When Ba12Hf6Zr5TiO36 in P-3m1, #164 is calculated with DFT (r2SCAN), the electronic contribution to the dielectric constant is 4.51, the wavenumber of the softest optical phonon is 40 1/cm and the maximum phonon frequency ω_max at Γ (with NAC) is 815 1/cm.
We ran DFT (r2SCAN) on Tl2Ga4Te9 in P4/m and found that its electronic contribution to the dielectric constant is 12.12, its lowest zone-center optical phonon frequency is 19 1/cm and its maximum phonon frequency ω_max at Γ (with NAC) is 229 1/cm.
We ran r2SCANh on Zn3Te2S in P2_1, #4 and found that its electronic contribution to the dielectric constant is 6.67, its lowest zone-center optical phonon frequency is 42 1/cm and its maximum phonon frequency ω_max at Γ (with NAC) is 314 1/cm.
We ran r2SCANh on Ba3Nb5O14N in Pc and found that its electronic contribution to the dielectric constant is 4.88, its lowest zone-center optical phonon frequency is 19 1/cm and its maximum phonon frequency ω_max at Γ (with NAC) is 908 1/cm.
We ran DFT (r2SCAN) on Ruddlesden–Popper Sr3Ti2O7 and found that its electronic contribution to the dielectric constant is 4.90, its lowest zone-center optical phonon frequency is 85 1/cm, its maximum phonon frequency ω_max at Γ (with NAC) is 743 1/cm, its lowest IR-active phonon frequency is 93 1/cm and its Δn(0) is 8.24. In the lab, Sr3Ti2O7 (I4/mmm) shows an electronic permittivity of 4.7 (powder, infrared reflectivity fit).
We ran DFT (r2SCAN) on ScGaAs2 in Pmc2_1, #26 and found that its electronic contribution to the dielectric constant is 10.33, its lowest zone-center optical phonon frequency is 40 1/cm, its maximum phonon frequency ω_max at Γ (with NAC) is 316 1/cm and its average frequency of the IR-active modes is 186 1/cm.
We ran r2SCANh on KTiOF3 in Ama2, #40 and found that its electronic contribution to the dielectric constant is 2.45, its lowest zone-center optical phonon frequency is 93 1/cm and its maximum phonon frequency ω_max at Γ (with NAC) is 968 1/cm.
When BaSrZr2S6 in Pmc21 is calculated with r2SCANh, the electronic contribution to the dielectric constant is 7.46, the lowest zone-center optical phonon frequency is 52 1/cm and the maximum phonon frequency ω_max at Γ (with NAC) is 420 1/cm.
We ran DFT (r2SCAN) on SrLa2O4 in Pnma, #62 and found that its electronic contribution to the dielectric constant is 4.17, its lowest zone-center optical phonon frequency is 51 1/cm, its maximum phonon frequency ω_max at Γ (with NAC) is 568 1/cm and its average frequency of the IR-active modes is 122 1/cm.
When HfP2O7 (hafnium pyrophosphate) in P2_1/c, #14 is calculated with DFT (r2SCAN), the electronic contribution to the dielectric constant is 2.64, the lowest zone-center optical phonon frequency is 41 1/cm and the maximum phonon frequency ω_max at Γ (with NAC) is 1278 1/cm.
When LiBa4IrW2O12 in P4/mmm, #123 is calculated with r2SCAN+U, the electronic contribution to the dielectric constant is 5.55, the wavenumber of the softest optical phonon is 82 1/cm, the maximum phonon frequency ω_max at Γ (with NAC) is 807 1/cm, the highest principal index of refraction is 2.37 and the maximum principal-axis Born charge Z* for W is 10.14 e.
We ran hybrid DFT (HSE06) on LaAlN2 in I-42d, #122 and found that its electronic contribution to the dielectric constant is 6.34, its lowest zone-center optical phonon frequency is 141 1/cm and its maximum phonon frequency ω_max at Γ (with NAC) is 775 1/cm.
We ran HSEsol on Rb4LiSn8TeBr3Cl16 in P1, #1 and found that its electronic contribution to the dielectric constant is 3.82, its lowest zone-center optical phonon frequency is 23 1/cm and its maximum phonon frequency ω_max at Γ (with NAC) is 413 1/cm.
We ran DFT (r2SCAN) on TaO(PO4) (tantalum oxyphosphate) in Cc, #9 and found that its electronic contribution to the dielectric constant is 3.68, its lowest zone-center optical phonon frequency is 50 1/cm, its maximum phonon frequency ω_max at Γ (with NAC) is 1241 1/cm and its average frequency of the IR-active modes is 59 1/cm.
When calcium metagermanate wollastonite in P-1, #2 is calculated with r2SCANh, the electronic contribution to the dielectric constant is 2.85, the lowest zone-center optical phonon frequency is 64 1/cm and the maximum phonon frequency ω_max at Γ (with NAC) is 977 1/cm.
When Ge5S18 in P2 is calculated with DFT (r2SCAN), the electronic contribution to the dielectric constant is 4.56.